First-principles data

With r²SCAN, we obtain for the La-Mg compound La3Mg (Pm-3m, #221) a mean atomic volume of 33.9 Å³/atom. Calculations on SrAlSiH (P3m1, #156) (on the lattice of SrAlGeH) with SCAN yield a calculated minimum direct band gap of 1.440 eV. With GGA-PBE, we obtain for ZnWO4 (P2/c) (+0.5% biaxial strain in the (001) plane) a mean atomic volume of 11.5 Å³/atom. Experimentally, unstrained ZnWO4 (P2/c) has a volume of 11.03 Å³/atom (diffraction). With Tersoff (force field), we obtain for hexagonal-diamond Ge (P6_3/mmc, #194) (+1.2% biaxial strain in the (0001) plane) a lowest optical-branch frequency at the BZ center (negative for an imaginary mode) of 108.1 cm⁻¹. Calculations on ZrMoS5 (zirconium molybdenum sulfide) (I4mm, #107) (at 2 GPa) with GGA-PBE yield a density of states within about 0.2 eV of the Fermi energy of 0.492 states/eV per atom. With revPBE, we obtain for NbTi3O8 (niobium titanium oxide) (P2/m, #10) (remark: doubtful) a density of states within about 0.4 eV of the Fermi energy of 0.339 states/eV per atom. Calculations on a two-dimensional (2D) nanosheet of Al5InTe3Se3 (+1% biaxial strain in its plane) with GLLB-SC yield a calculated band gap of 2.99 eV. With vdW-DF, we obtain for TiCrCo2Sb2 (titanium chromium cobalt antimonide) (R3m, #160) (+1% uniaxial strain along [11-20]) a density of states within about 0.2 eV of the Fermi energy of 0.518 states/eV per atom, a spin polarization around the Fermi energy of 99.77 % and a maximum local spin moment of 2.469 μB. With GGA-PBEsol, we obtain for ReSSe (P63mc) a density of states within about 0.2 eV of the Fermi energy of 0.715 states/eV per atom. With HSE, we obtain for Sc2Al3B3N8 (Pm, #6) (at 4 GPa) a calculated minimum direct band gap of 3.527 eV. With GGA-PBEsol, we obtain for ThTc2Si2 (I4/mmm) (+1.6% biaxial strain in the (001) plane) a mean atomic volume of 17.5 Å³/atom. With revPBE, we obtain for Ba2InNbO6 (barium indium niobium oxide) (P4/mmm, #123) (+3% biaxial strain in the (001) plane, other dimensions held) a conduction-band effective mass of 0.47 m_e. With GGA-PBE, we obtain for rock-salt NaCl a calculated minimum direct band gap of 4.978 eV. Measurements on it find a band gap of 8.6 eV (NaCl structure). Calculations on Ag2Co2AlGaO6 (Pmm2) with GGA-PBE (remark: not the ground state) yield a mean atomic volume of 11.7 Å³/atom. With GGA-PBEsol, we obtain for NbWO4 (niobium tungsten oxide) (Cmmm, #65) a formation energy from the elements of -2.26 eV/atom. With PBE+D3(BJ), we obtain for K2AgGaH6 (Fm-3m) (at 6 GPa) a density of states within about 0.2 eV of the Fermi energy of 0.091 states/eV per atom. With PET-OMat-S (machine-learned potential), we obtain for CoPt4Pd3Si8 (cobalt platinum palladium silicide) (Pm, #6) (remark: without LO-TO splitting) a highest optical phonon frequency at Γ of 404 cm⁻¹. Calculations on a sheet of VSSe (+0.5% biaxial strain in its plane) with PBE+U (remark: doubtful) yield an IP of 6.40 eV. Calculations on elpasolite K2LiFeF6 with PBE+U yield a lattice parameter a of 8.144 Å. With CHGNet 0.3.0 (machine-learned potential), we obtain for lead-tin yellow type I (Pb2SnO4) (P4_2/mbc, #135) (-2.4% biaxial strain in the (100) plane) a mean atomic volume of 18.4 Å³/atom. With SevenNet-l3i5+D3(BJ) (machine-learned potential), we obtain for HfTiSi2N4O2 (P1, #1) (remark: without LO-TO splitting) a highest optical phonon frequency at Γ of 956 cm⁻¹. With rigid-ion Morse (force field), we obtain for BaTiO3 (barium titanium oxide) (Cmcm, #63) (at 4 GPa) a shear modulus (VRH average) of 75.55 GPa, a Hill Young's modulus EH of 194.4 GPa and a ΔH relative to Pm-3m of 188.3 meV per atom. As measured, BaTiO3 (P4mm) at ambient pressure has a Young's modulus of 118 GPa (298 K, commercial ceramic). As measured, BaTiO3 (tetragonal, P4mm) at ambient pressure has a shear modulus of 67 GPa (polycrystal, 293 K, isotropic average from single-crystal data). With PET-MAD-S 1.6 (machine-learned potential), we obtain for Sn5C3Ge2 (P3m1, #156) a formation energy from the elements of 0.69 eV/atom. Calculations on a sheet of GeS (-2.4% biaxial strain in its plane) with GGA-PBE yield an IP of 4.87 eV. Calculations on Pb2TiHfO6 (Amm2) (at 1.5 GPa) with GGA-PBE yield a hole effective mass (harmonic mean over directions) of 0.533 m_e. Calculations on GaAlN2 (P3m1) (+2% uniaxial strain along [1-100]) with GLLB-SC yield a hole effective mass (harmonic mean over directions) of 0.762 m_e. Calculations on In4NAs3 (Amm2, #38) with DFT-LDA yield a density of states within about 0.2 eV of the Fermi energy of 0.165 states/eV per atom. Calculations on the Sr-Be-Ti-Pb compound SrBeTiPb2 (P4/nmm, #129) (on the lattice of CaBeTiPb2) with GGA-PBE (remark: doubtful) yield a magnetic moment of 0.30 μB per atom. Calculations on CdHg2ZnS4 (cadmium mercury zinc sulfide) (Cm, #8) (+1.5% shear strain between [010] and [100]) with Stillinger-Weber (force field) yield a strain-induced change in total energy of 0.359 meV per atom and a shear stress τ of 0.336 GPa. With GGA-PBE, we obtain for HfZrO4 (hafnium zirconium oxide) (Pc, #7) (+3% biaxial strain in the (001) plane) a mean atomic volume of 12.3 Å³/atom. With GGA-PBEsol, we obtain for zinc-blende CdS (F-43m, #216) (+1% uniaxial strain along [001]) a D_calc of 4.829 g cm⁻³, an average nearest-neighbour interatomic distance of 2.527 Å, a shortest Cd–X distance (X in the first shell) of 2.527 Å, a maximum distance from Cd to its first-shell neighbors of 2.527 Å and a mean transverse normal strain of -0.422 %. Experimentally, unstrained CdS (cubic, F-43m) has a density of 4.83 g/cm³ (298 K). With SevenNet-0+D3(BJ) (machine-learned potential), we obtain for Li6LaYSb4 (lithium lanthanum yttrium antimonide) (P2/m, #10) a mean atomic volume of 21.1 Å³/atom.